TlClO4 (Pnma): theory against experiment

Formation energy. Calculations give -0.329 eV/atom with r²SCAN. Experiment gives -138 kJ/mol, or -0.238 eV/atom (formation enthalpy, orthorhombic, 298 K).

Volume. Calculations give 16.68 Å³/atom with r²SCAN. Measurements give 17.02 Å³/atom (diffraction).

Bulk modulus. Calculations give 20.9 GPa with r²SCAN. Measurements give 18 GPa.